tetragonal CaAuGa₆ intermetallic (P4/mmm) by DFT-r2SCAN -> density of states within about 0.4 eV of the Fermi level 0.268 states/eV per atom
tetragonal Pt₃Pd₂ intermetallic (I4/mmm), (110) facet, 5.8 Å film by N12 -> work function 5.13 eV
orthorhombic ordered Ge₁.₅Si₁.₅C₂ (Imm2), phosphorus atom occupying a germanium lattice site (PGe) (site 1 of 3), 1 in 15 by PET-OMat-S (machine-learned potential) -> substitution energy 0.74 eV
trigonal V₂W₆CN₇ (P3m1) by MACE-MPA-0 (machine-learned potential) -> formation energy -0.39 eV per atom
rhombohedral Ti₃W₄ intermetallic (R3̄m) by PET-OMAD-S (machine-learned potential) -> formation energy -0.02 eV per atom
In8Te3Se4S (P3m1), P substituting for Se (site 3 of 4), 1 in 12 by rVV10 (remark: doubtful: the moment doesn't fit the electron count, so bands are partly filled on this k-mesh) -> net spin moment of the cell 0.550 μB, largest spin moment on one atom 0.091 μB
orthorhombic FeNiMn₁₂Pd₂ intermetallic (Amm2) by MACE-MPA-0 (machine-learned potential) -> volume 11.9 Å³ per atom
cubic NaBa₄B₃N₆ (Im3̄m), neutral nitrogen self-interstitial (Nᵢ), 28-atom cell by SCAN0 (remark: doubtful) -> computed widest gap near the Fermi level 3.179 eV
Ge4Si (I41/amd), (101) surface, 11.8 Å film, hydrogen-capped by HISS -> electron affinity 3.11 eV
tetragonal ordered GaP₀.₂₅As₀.₅Sb₀.₂₅ (P4̄m2), neutral antimony monovacancy (VSb), 32-atom cell by DFT-HSE06 -> computed gap between filled and empty levels 0.000 eV
BaSr2RhO5 (Immm) by DFT-PBEsol (remark: doubtful) -> bulk modulus 120 GPa
rhombohedral Nb₂CrMo₃ intermetallic (R3̄m) by DFT-r2SCAN -> formation energy 0.12 eV per atom
tetragonal Sc₄AsTe₃ (I4/mmm), iodine atom occupying a tellurium lattice site (ITe) (site 1 of 2), 1 in 12 by r2SCAN+SOC (remark: doubtful: it includes the strain energy of another functional's geometry) -> substitution energy 1.19 eV
tetragonal InSnBi intermetallic (I4mm), (100) facet, 5.4 Å film by SOGGA (remark: doubtful) -> density of states within about 0.2 eV of the Fermi level 0.457 states/eV per atom
FeCoPtNi (R3m), (11-20) surface, 3.9 Å film by DFT-r2SCAN -> surface energy 2.10 J/m²
C15 TaV2 (Fd-3m) by DFT-r2SCAN -> volume 14.9 Å³ per atom [experiment: volume 15.29 Å³/atom (diffraction)]
dreyerite (BiVO₄), indium atom occupying a bismuth lattice site (In_{Bi}), 1 in 8 by r2SCAN-L (remark: doubtful: it includes the strain energy of another functional's geometry) -> substitution energy -0.15 eV
monoclinic Sr₂ZnGa₂ intermetallic (C2/m), (010) facet, 4.7 Å film by DFT-HSE06 -> computed band gap 0.00 eV
rhombohedral RaB₂PbO₆ (R3̄), neutral copper in an interstitial position (Cuᵢ), 30-atom cell, from the pure elements by DFT-r2SCAN -> formation energy 1.54 eV
CaLa4Ag5 (P4/mmm), (110) surface, 5.2 Å film by PET-MAD-S 1.6 (machine-learned potential) -> surface energy 0.74 J/m²
B3 BeTe, iridium atom occupying a beryllium lattice site (IrBe), 1 in 27 by DFT-r2SCAN -> lattice constant a 5.675 Å
trigonal CoCl₃ (cobalt chloride) (P3̄1m) by DFT-HSE06 -> computed smallest direct gap 3.381 eV
monoclinic Ba₂ScP₂ (barium scandium phosphide) (C2/c), neutral nitrogen in an interstitial position (Nᵢ), 30-atom cell by DFT-PBEsol -> density of states within about 0.4 eV of the Fermi level 0.554 states/eV per atom
orthorhombic ordered PbS₀.₇₅Se₀.₂₅ (Fmm2), bismuth atom occupying a lead lattice site (BiPb) (next to 5 S and 1 Se), 1 in 16 by DFT-HSE06 -> computed widest gap near the Fermi level 0.590 eV, computed gap between filled and empty levels 0.000 eV
Mn6B2Si (Immm), neutral B vacancy (10-fold site), 36-atom cell by HSE12 -> density of states within about 0.4 eV of the Fermi level 0.290 states/eV per atom, spin polarisation near the Fermi level -15.62 %, net spin moment of the cell 72.04 μB, largest spin moment on one atom 3.327 μB
rhombohedral LiLa₂FeO₆ (lithium lanthanum iron oxide) (R3̄) by PBEsol+DMFT (remark: not the ground state) -> largest lasting moment of a d shell in the paramagnet 2.836 μB, largest instantaneous moment of a d shell 3.107 μB
trigonal Pd₂In₃ intermetallic (P3̄m1), antimony atom occupying an indium lattice site (SbIn) (11-fold site), 1 in 18 by vdW-DF (remark: doubtful) -> density of states within about 0.4 eV of the Fermi level 0.316 states/eV per atom
VTa2NbC4 (R-3m), (11-20) surface, 7.7 Å film by DFT-PBEsol -> surface energy 3.56 J/m²
tetragonal Ti₄NiZn intermetallic (P4/mmm) by PET-OMat-S (machine-learned potential) -> formation energy -0.24 eV per atom
hexagonal ScZrIn intermetallic (P6₃/mmc), lead atom occupying an indium lattice site (PbIn), 1 in 12 by BEEF-vdW (remark: doubtful: the cells may differ in a second way, such as a distortion that only some of them made, so their differences needn't come from the stated change) -> density of states within about 0.4 eV of the Fermi level 1.200 states/eV per atom
tetragonal ordered AlP₀.₅Sb₀.₅ (I4̄2d), arsenic atom occupying an antimony lattice site (AsSb), 1 in 16 by rev-vdW-DF2 (remark: doubtful: it includes the strain energy of another functional's geometry) -> substitution energy -0.63 eV
trigonal Pt₇Au₂ intermetallic (P3̄1m) by PET-MAD-S 1.6 (machine-learned potential) -> formation energy 0.04 eV per atom